Computed values

When Al2GaInSb4 (Cm, No. 8) is calculated with PET-OMat-S (machine-learned potential), the volume per atom is 31.7 Å³/atom.
When GdLaO6V2 (P4/mmm, No. 123) is calculated with MACE-MPA-0 (machine-learned potential) (remark: not the ground state), the volume per atom is 12.2 Å³/atom.
When Al5N6Sc (C2/m, No. 12) (-1% uniaxial strain along [010]) is calculated with PET-OMat-S+D3(BJ) (machine-learned potential), the volume per atom is 8.7 Å³/atom.
When SbScSe2Te (R3m, No. 160) (+0.75% uniaxial strain along [1-100]) is calculated with PBE+D3(BJ), the volume per atom is 26.3 Å³/atom.
When GaPb3 (Fm-3m, No. 225) is calculated with GGA-PBE, the volume per atom is 29.3 Å³/atom.
Measurements on NbC (Fm-3m) at ambient pressure find a volume of 11.16 Å³/atom (diffraction). When rock-salt NbC (Fm-3m) (at 4.5 GPa) is calculated with RPBE, the volume per atom is 11.2 Å³/atom.
When Ge3Si (C2/m, No. 12) (+2% uniaxial strain along [001]) is calculated with MACE-MPA-0 (machine-learned potential), the volume per atom is 22.7 Å³/atom.
We ran r²SCAN on ScHf2Nb (Pmm2) and found that its volume per atom is 21.5 Å³/atom.
When Br2Cl2GaIn (C2/m, No. 12) (-1% biaxial strain in the (100) plane) is calculated with rev-vdW-DF2, the volume per atom is 26.8 Å³/atom.
When unstrained CsO2 (I4/mmm) is measured, the volume is 24.55 Å³/atom (diffraction). We ran AM05 on tetragonal CsO2 (I4/mmm) (-2% biaxial strain in the (001) plane) and found that its volume per atom is 22.6 Å³/atom.
In experiments on unstrained CuGaSe2 (I-42d), the volume is 21.76 Å³/atom (293 K, diffraction). We ran GGA-PBEsol on chalcopyrite CuGaSe2 (+1.6% biaxial strain in the (001) plane) and found that its volume per atom is 21.8 Å³/atom.
When MoS9W2 (Cmmm, No. 65) is calculated with r²SCAN, the volume per atom is 27.6 Å³/atom.